Simulation summary

Ta<sub>3</sub>Al<sub>2</sub>C (No. 213), (110) face by r²SCAN => E<sub>vac</sub> − E<sub>F</sub> 4.2 eV
iron disilicide (No. 64), (101) face, nonmagnetic calculation by r²SCAN => E<sub>vac</sub> − E<sub>F</sub> 4.9 eV; vs lab value: FeSi2 (Cmce): work function 4.7 eV (film, ultraviolet photoelectron spectroscopy)
Cu<sub>2</sub>SnTe<sub>3</sub> (No. 44), (010) face by r2SCAN+rVV10 => E<sub>vac</sub> − E<sub>F</sub> 4.5 eV
Nb<sub>2</sub>V (No. 139), (100) face by r²SCAN => E<sub>vac</sub> − E<sub>F</sub> 3.7 eV
LaGa<sub>2</sub>Al<sub>2</sub> (No. 139), (114) face by r²SCAN => E<sub>vac</sub> − E<sub>F</sub> 3.6 eV
MnFeGa (Pnma), (201) surface by r²SCAN => E<sub>vac</sub> − E<sub>F</sub> 4.1 eV
ThNiAs<sub>2</sub> (No. 129), (111) face by r²SCAN => E<sub>vac</sub> − E<sub>F</sub> 3.6 eV
Fe<sub>3</sub>Co<sub>7</sub> (No. 12), (010) face by r²SCAN => E<sub>vac</sub> − E<sub>F</sub> 4.8 eV
B2 CaCd (Pm-3m), (110) surface by r²SCAN => E<sub>vac</sub> − E<sub>F</sub> 3.2 eV
TiCuGeAs (No. 129), (110) face by r²SCAN => E<sub>vac</sub> − E<sub>F</sub> 4.5 eV
η2-CuAl (No. 12), (40-1) face by r²SCAN => E<sub>vac</sub> − E<sub>F</sub> 4.4 eV
CaZr<sub>2</sub>Ir<sub>2</sub> (No. 139), (001) face by r²SCAN => E<sub>vac</sub> − E<sub>F</sub> 3.0 eV
Cu3GeTe4 (I-42m), (102) surface by r2SCAN+rVV10 => E<sub>vac</sub> − E<sub>F</sub> 5.0 eV
TiMo5 (C2/m), (31-1) surface by r²SCAN => E<sub>vac</sub> − E<sub>F</sub> 3.7 eV
HfCuSi<sub>2</sub> (No. 129), (112) face by r²SCAN => E<sub>vac</sub> − E<sub>F</sub> 4.5 eV
CaZn<sub>2</sub> (No. 74), (121) face by r²SCAN => E<sub>vac</sub> − E<sub>F</sub> 3.3 eV